DFT results

Crystal; Space group; System; Method; Remark; Result; experimental value
γ-GaSe; -; -; SevenNet-l3i5+D3(BJ) (machine-learned potential); -; V/N 24.5 Å^3/atom; GaSe (P63/mmc): volume = 24.13 Å³/atom (diffraction)
beta-GaS; -; +2% uniaxial strain along [11-20]; optB88-vdW; without LO-TO splitting; highest-frequency Γ mode without LO–TO splitting 352 cm-1; unstrained GaS (β, P63/mmc): highest zone-centre phonon = 360.7 cm⁻¹ (298 K, A1g mode, Raman)
MoPt2-type WPt₂; -; -; HSE; -; lowest zone-centre optic mode frequency (negative when imaginary) 114.1 cm-1; -
BaSrMgMoO₆; F-43m, cubic; -; r²SCAN; -; V/N 12.8 Å^3/atom; -
AtCl₃; Cmc2₁, orthorhombic; +1.8% shear strain between [100] and [001]; HSE06+D3; "doubtful: it relaxed to a cell whose proportions differ from the given one's by over 8%; without LO-TO splitting"; highest-frequency Γ mode without LO–TO splitting 334 cm-1; -
Ba2SrMn2O8; R-3m; +0.75% biaxial strain in the (0001) plane; HSE; -; theoretical energy band gap 3.40 eV; -
Sn₃CdO₄; Amm2, orthorhombic; -; rVV10; without LO-TO splitting; highest-frequency Γ mode without LO–TO splitting 468 cm-1; -
tetragonal double perovskite Sr₂CdWO₆; -; at 6 GPa; r2SCAN+D3(BJ)-ATM; -; "lowest zone-centre optic mode frequency (negative when imaginary) -68.76 cm-1; mean high-frequency relative permittivity 4.354; long-wavelength index of refraction (isotropic average) 2.087; Δn (ne − no) 0.011"; -
LiNbF6; Fm-3m; -; GGA-PBEsol; -; bulk modulus 35 GPa; -
Hf₂Mn; I4/mmm, tetragonal; on the lattice of Ta2Mn; HSE; without LO-TO splitting; highest-frequency Γ mode without LO–TO splitting 268 cm-1; -
Nb₃Mn; Cmmm, orthorhombic; -; HSE; -; theoretical energy band gap 0.00 eV; -
TiNiSn; P63/mmc; -; PET-OMat-S (machine-learned potential); -; formation energy -0.40 eV atom⁻¹; -